GLLB-SC run on ordered Hf0.5Zr0.5S2 (P-3m1, No. 164), under uniaxial strain of -4.5% in the [1-100] direction finished: calculated minimum direct band gap = 2.074 eV
DFT-LDA run on magnesium indium aluminum oxide MgInAlO4 (R3m, No. 160), under uniaxial strain of -2.4% in the [0001] direction finished: calculated minimum direct band gap = 2.842 eV
HSE06@PBE run on cubic Ba2BiTaO6 (Fm-3m, No. 225) finished: calculated minimum direct band gap = 3.785 eV; vs expt.: Ba2BiTaO6 (R-3): band gap = 3.2 eV (film, 40 nm, optical absorption)
HSE run on ε-FeSi (P213) (remark: doubtful: the step to a band edge, which was taken from another method's bands, may not hold here) finished: calculated minimum direct band gap = 1.414 eV; vs expt.: smallest direct gap = 0.08 eV (single crystal, 4.2 K, infrared reflectivity and THz spectroscopy)
PBE+D3(BJ) run on SnSSe (P-3m1, No. 164), biaxially strained by -2.4% in the (0001) plane, cell otherwise fixed finished: calculated minimum direct band gap = 1.099 eV
GGA-PBE run on lead mercury sulfide Pb5HgS6 (P-6m2, No. 187) finished: calculated minimum direct band gap = 1.343 eV
GGA-PBE run on aluminum sulfide Al2S3 (R-3c, No. 167), +3% (0001) biaxial strain finished: calculated minimum direct band gap = 2.435 eV; vs expt.: unstrained Al2S3 (P61): band gap = 4.1 eV
HSE06@PBE run on wurtzite AlAs (P63mc, No. 186) finished: calculated minimum direct band gap = 2.490 eV; vs expt.: AlAs (phase not stated): smallest direct gap = 3.13 eV (4 K)
HSE06@PBE run on MgCd2STe2 (Imm2, No. 44), +2% (100) biaxial strain finished: calculated minimum direct band gap = 1.327 eV
r²SCAN+rVV10 run on GeBi2Te4 (R-3m) finished: calculated minimum direct band gap = 0.896 eV; vs expt.: band gap = 0.19 eV (trigonal)
GGA-PBE run on tetragonal KNbO3, -2.4% (001) biaxial strain finished: calculated minimum direct band gap = 2.597 eV
HSE06@PBE run on ordered SnS1.5Se0.5 (P3m1, No. 156), +2.25% shear deformation between [11-20] and [1-100] finished: calculated minimum direct band gap = 1.739 eV